DFT results

formula & symmetry & system & functional & remark & result & expt. \\
\hline
BeGa4S7 & Imm2 & (110) surface & r²SCAN & - & E_surf 0.59 J m-2 & - \\
ZnBe₇O₈ & #115 & - & r²SCAN & - & mean atomic volume 7.4 Å³/atom & - \\
titanium pyrophosphate & #14 & - & at 0 K, the Pockels tensor & - & largest clamped electro-optic coefficient 0.00 pm/V; maximum clamped electro-optic figure of merit n³r/ε (ε along the field) 0.00 pm/V; maximum clamped electro-optic figure of merit n³r 0.00 pm/V & - \\
Sc3GeO & Pm-3m & - & r²SCAN & - & modulus of rigidity 40 GPa; Young's modulus (Y) 108 GPa & - \\
zinc-blende ZnS & #216 & wavelength: 193 & HSE06 with independent particles, at long wavelengths & - & HSE06 independent-particle refractive index in the long-wavelength limit 2.22; Δn(ω→0) (IPA on HSE06 bands) 0.000 & refractive index 2.35 (cubic, at 633 nm, bulk, mean index); ZnS (wurtzite, P63mc): size of the birefringence 0.004 (single crystal, at 1400 nm) \\
Ba₃Ca₅Mg₂NiPt & #44 & - & r²SCAN & the magnetic order is undecided & total magnetic moment per atom 0.04 μB/atom & - \\
GeSi3C4 & Pmn21 & - & G₀W₀@r²SCAN, with spin-orbit coupling where it matters, at 300 K & - & G0W0 hole density-of-states effective mass 1.45 m0 & - \\
YGaH & Cmcm & spin-orbit: if heavy & phonons alone in r²SCAN, at 300 K & - & ρph(300 K) from r2SCAN with any SOC correction 28.91 micro-ohm cm; conduction-electron mean free path at 300 K calculated with r2SCAN plus any correction for spin-orbit interaction 6.1 nm & - \\
NiCrO2 & P21/m & double counting: fixed, bands: r2scan, kelvin: 600 & r²SCAN+DMFT at 600 K with a fixed double counting, paramagnetic, with an assumed rate for phonons & - & paramagnetic ρ_DMFT(600 K) 504 micro-ohm cm; thermopower S (DMFT, PM phase, 600 K) 49 uV/K & - \\
K₂Hg₂CdS₄ & #60 & - & r²SCAN+rVV10 & - & mean atomic volume 26.0 Å³/atom & - \\
Sr₄La₄Al₆WSiO₂₄ & #146 & - & r²SCAN & - & formation energy per atom -3.35 eV atom⁻¹ & - \\
HfIr₃H & #221 & gap: HSE06, wavelength: 365, period: 100, width: 30, height: 150 & Meep, on r²SCAN & - & wire-grid extinction ratio (ER) at λ = 365 nm 50.9 dB; pass-axis transmittance of the wire grid at 365 nm 55 % & - \\
Pd₈AuGe₂ & #12 & - & r²SCAN & - & mean atomic volume 15.3 Å³/atom & - \\
Cd₂ZnAlSi₂As₅Se & #1 & - & HSEsol & - & mean atomic volume 23.1 Å³/atom & - \\
La2Sb2O7 & Fd-3m & - & r²SCAN & - & mean atomic volume 14.8 Å³/atom & - \\
ordered SnTe₀.₅S₀.₅ & #31 & temperature: 900, bands: hse06, carriers: holes, doping: 19 & r²SCAN's bands fitted to HSE06's (with spin-orbit coupling) & - & bandgap of the input band structure (HSE06 with SOC) 0.80 eV & - \\
PtInGa & #216 & - & r²SCAN & - & compression modulus 117 GPa & - \\
Li2MgSe2 & R3m & - & DD-RSH-CAM with spin-orbit coupling & - & computed band-gap energy 3.85 eV & - \\
Ta2V4O9 & P-3c1 & - & r²SCAN+U & - & computed Kane energy at the minimum direct band gap 0.00 eV; computed offset of the absorption edge above Eg 0.05 eV; Δn at 589 nm 0.072; real refractive index (589 nm) 3.06 & - \\
ZrNb₁₃N & #123 & - & PBEsol & - & logarithmically averaged phonon energy ħω_log 14.1 meV; λL (clean limit) 48 nm; clean-limit coherence length 18 nm; superconducting gap variation over the Fermi surface 28 %; electron–phonon coupling constant times mean square phonon energy 378 meV² & - \\
AlAsO4 & P3221 & - & harmonic phonons in HSE06 (as a correction to r²SCAN's) & - & first moment of the normalized HSE06 phonon DOS 469 cm-1; zero-point vibrational energy calculated with HSE06 87.3 meV atom⁻¹; ω_min of primitive-cell-doubling phonons (HSE06, negative if imaginary) 37 cm-1; maximum phonon frequency (HSE06) 1061 cm-1 & - \\
LiAlSi₃C₄ & #31 & carriers: holes & PBEsol, with HSE06's band energies & - & hole mobility along the highest-mobility axis (full matrix elements) 560 cm²/Vs; weighted hole mobility μ(m*_DOS/me)^(3/2) 300 cm²/Vs; hole momentum relaxation time 89 fs; magnitude of the Seebeck coefficient at a hole concentration of 10¹⁸ cm⁻³ in that model 440 uV/K; acoustic-phonon share of the inverse hole mobility 1/μh (nearest 5%) 35 %; density of states effective mass m*d of holes from HSE06 bands 1.11 m0 & - \\
CaV2O4 & P21/c & - & r²SCAN+U & - & mean atomic volume 10.6 Å³/atom & CaV2O4 (Pnma): volume 10.54 Å³/atom (diffraction) \\
Cu₃Ag & #129 & - & r²SCAN, with independent particles & - & 248 nm k value of the film 1.82; 248 nm refractive index (RI) of the film 1.50 & - \\